With PBE, we obtain for Pb$_{2}$ZrTiO$_{6}$ (PZT 50/50) (space group No. 25) (uniaxially strained by -1% along [001]) a longest Pb–X distance (X = first-shell neighbor) of 2.565 Å and an average transverse strain of 0.254 %.

With PBE, we obtain for MgCd3Zn2S6 (space group P3m1) (+0.75% uniaxial strain along [1-100]) an energy difference ΔE with respect to the unstrained lattice of 0.220 meV/atom and a uniaxial stress (+ tensile, − compressive) of 0.462 GPa.

With PBEsol, we obtain for ordered ZnS$_{0.5}$Te$_{0.5}$ (space group No. 160) a bulk modulus of 60 GPa.

With PBE, we obtain for BiSeCl (space group Pnma) (at 1.5 GPa) a longest Bi–X distance (X = first-shell neighbor) of 2.927 Å and a volumetric strain of -11.47 %.

With PET-OMat-S (machine-learned potential), we obtain for tetragonal La2CoO4 (space group I4/mmm) a mean atomic volume of 13.7 A^3/atom. In experiments on La2CoO4 (Cmce), the volume is 13.50 Å³/atom (diffraction).

With MEAM (force field), we obtain for Co$_{7}$Cu (space group No. 12) (uniaxially strained by -1% along [001]) a mean atomic volume of 11.2 A^3/atom.

With SCAN, we obtain for Hf$_{2}$SSe$_{2}$Te (space group No. 156) (20% unlike-species pairs, P3m1 ordering) a DOS within ~0.4 eV of E$_{F}$ of 0.160 states/eV per atom.

With PBEsol, we obtain for GeSi3 (space group R3m) a minimum optical phonon frequency ω$_{min}$ at the Γ point (imaginary modes negative) of 91.30 cm^-1.